DFT results

r²SCAN+rVV10+SOC gives a sheet of SnPtS2Se2 [C2/m] (3 layers) a calculated lowest direct band-gap energy E_dir of 0.976 eV.
PBEsol predicts that a (001) film of TaSi2 (about 8 Å thick) has an a-axis lattice constant of 3.256 angstrom, a mean NN distance of 2.551 angstrom and a vertical distance between the top and bottom atoms of 6.355 angstrom.
PBE+D3(BJ) gives a two-dimensional crystal of 4Hb-TaSe2 [P63/mmc] (5-layer slab) an average DOS within approximately ±0.2 eV of the Fermi level of 0.579 states/eV per atom.
HSE06@PBE predicts that a sheet of ε-InSe [P-6m2] (1 layer) has a calculated bandgap energy of 2.32 eV. In experiments on InSe (P-6m2), the optical gap is 1.9 eV (film, 2 layers, 300 K, photoluminescence).